First-principles data

LuCo₃B₂ (P6/mmm)
functional: r2SCANh
volume: 10.7 Å³ per atom
measured: volume = 10.77 Å³/atom (diffraction)